DFT results

Crystal & Space group & System & measured & Method & Remark & Result \\
\hline
CdSiS2 & P-6m2 & - & - & DFT (LDA) & - & lowest optical phonon at the zone centre (negative if imaginary) 41.22 cm⁻¹ \\
lithium aluminum disulfide (LiAlS₂) & P3m1 & - & - & DFT-PBEsol & - & bulk modulus 43 GPa \\
Al1 C4 Ga1 Mn4 & C2/m & - & - & DFT-PBE & not the ground state & density of states within about 0.2 eV of the Fermi level 0.663 states/eV per atom; spin polarisation near the Fermi level -48.16 %; largest spin moment on one atom 2.322 μB \\
simple cubic elemental bismuth & Pm-3m & - & - & rVV10 & - & density of states within about 0.2 eV of the Fermi level 0.604 states/eV per atom; mean Fermi velocity 15.66 10⁵ m/s \\
monoclinic KO₃Cl & P2₁/m & - & band gap 8.0 eV (reflection and photoemission yield spectra) & r²SCAN0 & - & theoretical smallest direct gap 8.244 eV \\
SnBi4Te7 & P-3m1 & -0.75% biaxial strain in the (0001) plane & - & GFN1-xTB (tight binding) & - & volume 29.3 Å³ per atom \\
3C-germanium carbide & - & -1.5% (110) biaxial strain & - & DFT-PBEsol & - & density 6.062 g/cm³; mean distance to the nearest neighbour 1.953 Å; shortest distance from Ge to its first shell of neighbours 1.953 Å; longest distance from Ge to its first shell of neighbours 1.968 Å; strain normal to the (110) plane 0.563 % \\
ordered In₀.₅Ga₀.₅N & P3m1 & at 8 GPa & In0.5Ga0.5N (alloy, wurtzite, P63mc): band gap 1.75 eV (film, 295 K, optical absorption) & WC & - & theoretical band gap 0.35 eV \\
GST-124 (GeSb₂Te₄) & - & free-standing 2D crystal & - & DFT-r2SCAN & - & ionization potential 5.01 eV \\
HfZrO4 & Pmmm & - & - & LAK & doubtful: it includes the strain energy of another functional's geometry & formation energy -3.85 eV per atom \\
Au1 Sc1 Zn1 & P6₃/mmc & - & - & PET-MAD-S 1.6 (machine-learned potential) & - & lowest optical phonon at the zone centre (negative if imaginary) 60.67 cm⁻¹ \\
AuAlSe2 & P63/mmc & - & - & DFT-PBE & - & density 6.703 g/cm³; mean distance to the nearest neighbour 2.469 Å; lattice constant a 3.802 Å; lattice constant c 15.11 Å; mean distance from the Se site to its 4 nearest neighbours 2.539 Å \\
Co2 Cr1 Fe1 N4 & Cm & -1.5% (001) biaxial strain & - & DFT-r2SCAN & - & density of states within about 0.2 eV of the Fermi level 0.693 states/eV per atom; energy relative to the unstrained cell 3.890 meV/atom; mean in-plane stress, positive in tension -4.034 GPa \\
Al1 As1 Ga3 P3 & R3m & - & - & DFT-PBE & - & volume 21.8 Å³ per atom \\
D019 Ti₃Sn & - & at 3 GPa & - & DFT-PBEsol & - & volume 16.9 Å³ per atom \\
CsCl-type RuSi & Pm-3m & - & - & DFT-r2SCAN & doubtful & density of states within about 0.2 eV of the Fermi level 0.108 states/eV per atom \\
As1 O4 P1 & Pnma & -2% (100) biaxial strain & - & HSE06@PBE & - & theoretical smallest direct gap 6.540 eV \\
Sr2SnTiO6 & I4/m & -0.5% biaxial strain in the (100) plane & - & rigid-ion Morse (force field) & - & volume 12.6 Å³ per atom \\
Co3 Pt1 Si4 & R3 & under +3.6% shear between [0001] and [1-100] & - & MACE-MPA-0 (machine-learned potential) & - & energy relative to the unstrained cell 3.556 meV/atom; shear stress 2.721 GPa \\
Fe1 Pd1 & Pm-3m & - & - & BLYP & not the ground state & volume 15.0 Å³ per atom \\
ordered Mg₀.₄Zn₀.₆O & R-3m & at 3 GPa & - & SevenNet-0 (machine-learned potential) & - & volume 9.8 Å³ per atom \\
Cu1 O6 Sn5 & Pmm2 & - & - & PBE+D3(BJ) & - & density 6.059 g/cm³; mean distance to the nearest neighbour 2.125 Å; lattice constant a 3.935 Å; lattice constant b 11.16 Å; lattice constant c 4.700 Å; mean distance from the Cu site to its 4 nearest neighbours 1.964 Å \\
HfZr3O8 & Pm-3m & - & - & DFT-PBEsol & - & volume 10.8 Å³ per atom \\
Cu2 Ga1 In1 O4 & P-3m1 & -2% (10-10) biaxial strain & - & PET-MAD-S 1.6 (machine-learned potential) & - & volume 12.0 Å³ per atom \\